Cs2Zn4V4O15 (C2/c): theory against experiment

Volume
- calculated, r2SCAN: 17.31 Å³/atom
- lab: 17.19 Å³/atom (273 K, diffraction)